DFT results

NaSr2O6Br (space group Fm-3m) by MACE-MPA-0 (machine-learned potential) -> volume 12.8 Å³/atom
Cu6Ir3Pt (space group P-6m2), at 4 GPa by PBEsol -> density of states within about 0.2 eV of the Fermi level 0.926 states/eV per atom
TaNbSe8 (space group P422), +1.6% biaxial strain in the (001) plane by SCAN -> calculated band gap 0.00 eV
WPO5 (space group Pnma), +1% biaxial strain in the (001) plane by PBE (remark: doubtful) -> density of states within about 0.4 eV of the Fermi level 0.363 states/eV per atom
CrO (space group P42/mmc), -0.8% biaxial strain in the (001) plane by PBEsol -> largest spin moment on one atom 2.995 μB, energy relative to the unstrained cell 0.584 meV/atom, mean in-plane stress, positive in tension -0.832 GPa
Ag-Al-Sn compound Ag2AlSn (space group P-6m2) by PBEsol -> formation energy 0.05 eV/atom
vanadium molybdenum selenide VMo3Se8 (space group Imm2) by r²SCAN+rVV10 -> density of states within about 0.4 eV of the Fermi level 0.329 states/eV per atom
monoclinic disodium carbonate, (010) biaxial strain, ε = +2% by PBEsol -> mean electron effective mass 0.62 m_e
tungsten molybdenum nitride WMo2N3 (space group C2/m) by PET-MAD-S 1.6 (machine-learned potential) -> formation energy -0.45 eV/atom
tantalum molybdenum vanadium carbide Ta2MoVC4 (space group R-3m), (0001) biaxial strain, ε = +0.5% by PBEsol -> strain normal to the (0001) plane -0.373 %
magnesium zinc cadmium sulfide Mg3Zn2Cd3S8 (space group Pm) by r2SCAN -> hole mass (harmonic mean over directions) 0.586 m_e
Ag5CuGaSn (space group Pmm2), at 7.5 GPa by PBE -> density of states within about 0.2 eV of the Fermi level 0.267 states/eV per atom
Mo-Ni-Sn compound MoNi2Sn (space group Fm-3m) by LDA -> density of states within about 0.2 eV of the Fermi level 1.343 states/eV per atom, mean Fermi velocity 2.197 10⁵ m/s, spin polarisation near the Fermi level 16.55 %, largest spin moment on one atom 0.347 μB
InPO4 (space group P3121), +1.5% shear strain between [1-100] and [11-20] by SevenNet-l3i5 (machine-learned potential) -> energy relative to the unstrained cell 0.100 meV/atom, shear stress 0.142 GPa
HfTa3C4 (space group Pmmm) by PET-OMat-S (machine-learned potential) -> volume 11.5 Å³/atom
manganese cadmium chloride MnCdCl4, atomically thin sheet, cell parameters taken from MgCdCl4 by PBEsol -> ionization energy 6.27 eV
zirconium hafnium tin telluride Zr2HfSnTe8, atomically thin sheet, strained +0.8% along both in-plane axes by PBEsol -> calculated band gap 0.00 eV
PdNi3Si4 (space group Pm), -1.2% uniaxial strain along [001] by PBEsol -> calculated band gap 0.00 eV
zirconium titanium oxide ZrTi3O8 (space group P2) by GFN1-xTB (tight binding) -> hole mass (harmonic mean over directions) 1.361 m_e
layered lithium cobalt dioxide (space group R-3m) by PBEsol -> elastic constant C44 62.98 GPa
Pb4NF4Cl (space group Cm) by rVV10 -> mean electron effective mass 0.70 m_e
Ti-Co-Cu compound Ti2CoCu (space group P4/mmm), (100) plane strained biaxially by +2%, remaining dimensions unchanged by PBE -> density of states within about 0.2 eV of the Fermi level 1.216 states/eV per atom, spin polarisation near the Fermi level 10.18 %, largest spin moment on one atom 0.863 μB, energy relative to the unstrained cell 9.882 meV/atom, mean in-plane stress, positive in tension 5.642 GPa
W2MoGeSi5 (space group Cm), +3% uniaxial strain parallel to [001] by PW91 -> calculated band gap 0.00 eV
Ni3Sb (space group P63/mmc), +1% biaxial strain in the (0001) plane by PET-OMAD-S (machine-learned potential) -> lowest optical phonon at the zone centre (negative if imaginary) 100.1 cm⁻¹
magnesium zinc oxide MgZnO2 (space group P3m1) by PBEsol0 -> calculated smallest direct gap 3.989 eV; vs expt.: MgZnO2 (alloy, P63mc): band gap = 4.5 eV (film)
CdHgSeTe (space group P3m1), (0001) biaxial strain, ε = -1% by PBE -> energy relative to the unstrained cell 1.557 meV/atom, mean in-plane stress, positive in tension -0.691 GPa
ZrCoBi (space group F-43m), +0.75% uniaxial strain along [110] by LDA -> lowest optical phonon at the zone centre (negative if imaginary) 185.5 cm⁻¹
ZrTaSiGe (space group Pmmm) by PET-MAD-S 1.6 (machine-learned potential) -> volume 17.4 Å³/atom
TiCrCN (space group R3m), on the lattice of TiWCN by PBEsol -> net magnetic moment 0.51 μB/atom
Ni-Ru compound NiRu (space group R-3m), cell parameters taken from NiCu by PBE (remark: doubtful) -> net magnetic moment 0.00 μB/atom
Sc3BN4 (space group I4/mmm) by PET-MAD-S 1.6 (machine-learned potential) -> bulk modulus 191 GPa
Si2GeO6 (space group C2), (001) biaxial strain, ε = +0.75% by PBE (remark: doubtful) -> hole mass (harmonic mean over directions) 3.382 m_e